ZnGeN2 [R3m], on the lattice of ZnSiN2 | PET-OMAD-S+D3(BJ) (machine-learned potential) (remark: without LO-TO splitting) | top optical phonon 863 cm-1; vs observed: unstrained ZnGeN2 (Pna21): highest zone-centre phonon = 785.9 cm⁻¹ (single crystal, polarized micro-Raman)
Sr2Ca2As2O [Cmm2] | r²SCAN | hole mass (harmonic mean over directions) 0.410 m_e
SiO2 [Ima2], +1.5% biaxial strain in the (100) plane | PBE (remark: doubtful) | hole mass (harmonic mean over directions) 3.853 m_e
cubic V$_3$Si | LDA (remark: doubtful: it includes the strain energy of another functional's geometry) | energy of formation -0.48 eV/atom; vs observed: formation enthalpy = -36 kcal/mol (298 K)
demicheleite-(I) (BiSI) | r2SCAN+D3(BJ) (remark: doubtful) | hole mass (harmonic mean over directions) 1.009 m_e
YIn$_2$N$_3$ [P$\bar{3}$m1] | LDA | shear modulus (Hill average) 99.17 GPa | Young's modulus (Hill average) 252.6 GPa | elastic constant C11 345.1 GPa | elastic constant C12 118.5 GPa | elastic constant C13 104.8 GPa
Ge$_2$SbAlTe$_5$ [P3m1], P3m1-ordered, unlike-pair fraction 10% | LDA | density of states within about 0.4 eV of the Fermi level 0.348 states/eV per atom
niobium tungsten rhenium sulfide (NbW2ReS8) [Pmm2, No. 25] | rev-vdW-DF2 | volume 18.1 Å³/atom
Pt$_7$PdGeSi$_7$ [Pm], +1.5% [001] uniaxial strain | PBEsol | density of states within about 0.4 eV of the Fermi level 0.276 states/eV per atom | energy relative to the unstrained cell 1.761 meV/atom | uniaxial stress, positive in tension 2.558 GPa
Ba$_2$SnO$_4$ [I4/mmm] | HSE06@PBE | theoretical smallest direct gap 4.277 eV
Co$_3$Pd$_4$Sn$_4$ [P3m1] | SevenNet-0 (machine-learned potential) | energy of formation -0.24 eV/atom
In$_2$ClBr, atomically thin sheet, strained +1% along both in-plane axes | r²SCAN | hole mass (harmonic mean over directions) 0.651 m_e | energy relative to the unstrained cell 0.380 meV/atom | mean in-plane stress, positive in tension 0.182 N/m
HfMoTiN3 [P3m1] | SCAN | theoretical band gap 0.00 eV
Cs$_2$CuF$_4$ [I4/mmm] | LDA | net moment 0.14 μB/atom
BiInO$_3$ [C2/m] | vdW-DF-cx | energy of formation -1.41 eV/atom
Ba$_2$VRuO$_6$ [P4/mmm], strained +3.6% in shear between [100] and [001] | LDA | density of states within about 0.2 eV of the Fermi level 0.471 states/eV per atom | largest spin moment on one atom 0.676 μB
Ta2O5 [Cmmm], +1% biaxial strain in the (001) plane | PBEsol | hole mass (harmonic mean over directions) 2.195 m_e | mean in-plane stress, positive in tension 5.627 GPa
ScSbSe$_2$Te, atomically thin sheet | PBE | mean in-plane Young's modulus of the sheet 66.62 N/m
alpha-CsPbI$_3$ [Pm$\bar{3}$m], external pressure of 1 GPa | r2SCAN+SOC (remark: doubtful: the gap is so narrow that the bands may be crossed or inverted) | theoretical smallest direct gap 0.085 eV
Al$_4$As$_3$Sb [R3m], +3.6% biaxial (10$\bar{1}$0) strain at constant perpendicular cell length | PET-OMAD-S+D3(BJ) (machine-learned potential) | energy relative to the unstrained cell 28.02 meV/atom | mean in-plane stress, positive in tension 4.917 GPa
TiSi2-type RuAl$_2$, -2% [100] uniaxial strain | r²SCAN | longest distance from Ru to its first shell of neighbours 2.676 Å | mean transverse strain 0.422 %
MnGeS$_2$ [C2/m], -0.5% (001) biaxial strain | MACE-MPA-0 (machine-learned potential) | energy relative to the unstrained cell 0.204 meV/atom | mean in-plane stress, positive in tension -0.349 GPa
FePt$_3$ [P4/mmm] | PBEsol | density of states within about 0.4 eV of the Fermi level 0.937 states/eV per atom | largest spin moment on one atom 3.192 μB; vs observed: FePt3 (Cu3Au type, Pm-3m): ordered moment = 3.3 μB (for Fe, atomically ordered, neutron diffraction)
TlI-type AgCl | SevenNet-l3i5 (machine-learned potential) | volume 21.9 Å³/atom; vs observed: AgCl (Fm-3m): volume = 21.33 Å³/atom (diffraction)